DFT (PBEsol) run on La2NiZn (R3m) finished: ρ × λ (directional average) = 21.65 10⁻¹⁶ Ω m², ρλ perpendicular to the c-axis = 19.60 10⁻¹⁶ Ω m², c-axis resistivity scaling figure of merit (ρ_0λ) = 27.41 10⁻¹⁶ Ω m², Poisson's ratio (Voigt–Reuss–Hill average) = 0.317, longitudinal acoustic velocity (polycrystalline average) = 2.561 km/s, shear sound speed (polycrystalline) = 1.326 km/s
DFT (PBEsol) run on SnAg₂SeTe₂ (Cmc2₁, no. 36) (remark: doubtful: the gap is so narrow that the bands may be crossed or inverted) finished: calculated VBM–CBM gap = 0.06 eV
r2SCAN+D3(BJ) run on ordered HfSe₁.₅Te₀.₅ (P3m1, no. 156), -2.25% uniaxial strain along [1-100], other dimensions held (remark: without LO-TO splitting) finished: top zone-centre optical mode = 229 cm-1
DFT (PBEsol) run on TaYSb (P4/nmm, no. 129), on the lattice of YHfSb finished: c-axis resistivity scaling figure of merit (ρ_0λ) = 32.79 10⁻¹⁶ Ω m²
HSE06 hybrid DFT run on Cu₃Rh₂ (R-3m, no. 166), on the lattice of Au2Cu3 finished: net magnetization = 0.48 μ_B/atom
DFT (PBEsol) run on Rb2Cu2HfS4 (C222) finished: lowest zone-center optical phonon frequency (negative if imaginary) = 52.97 cm-1, ε_∞ (isotropic average) = 5.240, polarization-averaged long-wavelength refractive index = 2.289
HSE06+D3(BJ) run on ordered GaSe₀.₇₅S₀.₂₅ (Cm, no. 8) (remark: without LO-TO splitting) finished: top zone-centre optical mode = 339 cm-1 [experimental value: GaSe0.75S0.25 (alloy, P-6m2): highest zone-centre phonon = 324.9 cm⁻¹ (300 K, Raman scattering)]
Stillinger-Weber (force field) run on HgZn3STe3 (P3m1) finished: lowest zone-center optical phonon frequency (negative if imaginary) = 35.82 cm-1
mBEEF run on In₄PN₂Sb (Pm, no. 6) (remark: doubtful: it includes the strain energy of another functional's geometry) finished: formation energy = 0.07 eV per atom
HSE06 hybrid DFT run on ordered In₀.₅Al₀.₅N (P3m1, no. 156), -1% biaxial strain in the (11-20) plane finished: calculated direct band gap = 2.149 eV [experimental value: In0.5Al0.5N (alloy, wurtzite, P63mc): optical gap = 2.56 eV (film, sputtered on sapphire, degenerate n-type 10^20-10^21 cm-3, Burstein-Moss shifted)]
DFT (PBEsol) run on Au₂Pt₃ (P-3m1, no. 164) finished: C33 = 313.4 GPa, C44 = 22.93 GPa, Poisson's ratio (Voigt–Reuss–Hill average) = 0.404, longitudinal acoustic velocity (polycrystalline average) = 3.831 km/s, shear sound speed (polycrystalline) = 1.535 km/s, elastic Debye temperature θ_D = 206.3 K
DFT (PBEsol) run on Ba3SrPb2S8 (C2) finished: CBM effective mass = 0.62 m_0
r2SCAN meta-GGA run on InPO₄ (I4₁/amd, no. 141) finished: average volume per atom = 11.1 Å³/atom [experimental value: InPO4 (Cmcm): volume = 11.75 Å³/atom (diffraction)]
PBEsol+DMFT run on V₂ZrCN₂ (Imm2, no. 44), on the lattice of ZrNb2CN2 finished: max. long-lived d moment (PM state) = 0.876 Bohr magnetons, maximum short-time (τ = 0) d-shell moment = 1.953 Bohr magnetons, ratio of the quasiparticle effective mass to the band mass = 1.855
PET-OMat-S+D3(BJ) (machine-learned potential) run on HgCd₂MgTe₄ (Amm2, no. 38) finished: lowest zone-center optical phonon frequency (negative if imaginary) = 10.94 cm-1, direction-averaged lattice contribution to the thermal conductivity at 300 K = 1.349 W/m-K, Tr(κ_L)/3 at 300 K with zero isotopic mass variance = 1.357 W/m-K
DFT (PBEsol) run on TaIrCu4 (F-43m) (remark: without LO-TO splitting) finished: top zone-centre optical mode = 404 cm-1
r2SCAN meta-GGA run on AgTiB (Cmcm, no. 63) finished: maximum distance from B to its first-shell neighbors = 1.758 angstrom
r2SCAN meta-GGA run on full-Heusler Co₂MnGe, -0.8% uniaxial strain along [111] finished: net magnetization = 1.25 μ_B/atom [experimental value: unstrained Co2MnGe (Fm-3m): saturation moment per atom = 1.27 μB (magnetisation measurement)]
PET-OMAD-S (machine-learned potential) run on Sc2BN3 (C2/m) finished: lowest zone-center optical phonon frequency (negative if imaginary) = -306.3 cm-1
DFT (PBEsol) run on TaHf4VC3 (P3m1) finished: calculated VBM–CBM gap = 0.00 eV
HSE06 hybrid DFT run on Ni₂NbSi₃ (P-4m2, no. 115) finished: lowest zone-center optical phonon frequency (negative if imaginary) = 136.7 cm-1
DFT-LDA run on AgKPCl₆ (C2, no. 5) (remark: doubtful: it relaxed to a cell whose proportions differ from the given one's by over 8%) finished: formation energy = -1.00 eV per atom
r2SCAN meta-GGA run on ZnCoRuTa (F-43m, no. 216) finished: mean density of states in a window of roughly ±0.2 eV centred on E_F = 0.129 states/eV per atom, ħω_p (directional average) = 1.523 eV, ρ × λ (directional average) = 78.84 10⁻¹⁶ Ω m²
r2SCAN+D3(BJ) run on ordered ZrTe₀.₅Se₀.₅ (Imma, no. 74) finished: theoretical density = 6.893 g/cm³, nearest-neighbor distance averaged over all atoms = 2.800 angstrom, unit cell dimension a = 5.202 angstrom, length of lattice vector b = 5.240 angstrom, c = 13.75 angstrom, average nearest-neighbor distance around Te (CN = 5) = 2.945 angstrom